Q: What does r2SCAN give for antifluorite Li2Te (#225) (pressurized to 0.5 GPa)?
A: The hole effective mass m_h* harmonically averaged over directions is 0.493 m_0.

Task: estimate the PET-OMat-S (machine-learned potential) result for SnLiMg (#216).
Answer: incompressibility 43 GPa

Task: estimate the PW91 result for ordered KTa0.5Nb0.5O3 (#160) (remark: doubtful).
Answer: hole effective mass m_h* harmonically averaged over directions 1.645 m_0

Q: What does MACE-MPA-0+D3(BJ) (machine-learned potential) give for ordered CsSnCl1.5Br1.5 (#115)?
A: The heat of formation is -1.59 eV/atom.

Q: What does LDA give for Al2GaNP2 (#44) (remark: doubtful: it includes the strain energy of another functional's geometry)?
A: The heat of formation is -0.70 eV/atom.

Task: estimate the PBE result for NiFeB2 (#31) (-1.2% equibiaxial strain in (001)).
Answer: a 3.035 Å, lattice parameter b 5.139 Å, length of lattice vector c 4.005 Å, crystallographic density D_x 7.238 g cm⁻³, mean nearest-neighbour (NN) spacing 1.961 Å and shortest Fe nearest-neighbour distance 2.039 Å

Q: What does PET-OMAD-S (machine-learned potential) give for NbTaO5 (#6) (-1.2% equibiaxial strain in (001))?
A: The strain energy is 4.623 meV/atom and the average in-plane stress (tensile positive) is -4.221 GPa.

Q: What does r2SCAN give for fcc Pt?
A: The electronic density of states near the Fermi level (within about 0.2 eV) is 1.750 states/eV per atom and the Fermi-surface average of v_F is 4.360 10⁵ m/s.

Q: What does r2SCAN give for halite (NaCl)?
A: The a is 5.586 Å, the crystallographic density D_x is 2.227 g cm⁻³, the mean nearest-neighbour (NN) spacing is 2.793 Å, the shortest Na nearest-neighbour distance is 2.793 Å and the maximum first-shell Na–neighbour separation r_max is 2.793 Å.
When it is measured, a = 5.64 Å (298 K) and the density is 2.164 g/cm³ (rocksalt, single crystal).

Q: What does r2SCAN give for Si-II?
A: The electronic density of states near the Fermi level (within about 0.2 eV) is 0.337 states/eV per atom and the Fermi-surface average of v_F is 13.11 10⁵ m/s.

Q: What does vdW-DF2 give for PtSbTe3 (#166)?
A: The computed E_gap is 0.00 eV.

Task: estimate the PBEsol result for Cd2SrAs2 (#164) (+2.4% biaxial (0001) strain at constant perpendicular cell length).
Answer: mean nearest-neighbour (NN) spacing 2.849 Å, shortest As nearest-neighbour distance 2.760 Å and maximum first-shell As–neighbour separation r_max 3.204 Å

Task: estimate the rev-vdW-DF2 result for ZnSn7O8 (#8) ([100] axis strained uniaxially by -2%) (remark: doubtful).
Answer: hole effective mass m_h* harmonically averaged over directions 2.468 m_0

Task: estimate the EAM (force field) result for L10 FePt (P4/mmm) (remark: without LO-TO splitting).
Answer: highest Γ-point phonon frequency 232 cm⁻¹

Task: estimate the PBEsol result for Al3GaIn2N6 (#8).
Answer: atomic volume 12.1 A^3/atom

Q: What does PW91 give for MgReSbBi (I4/mmm)?
A: The atomic volume is 23.5 A^3/atom.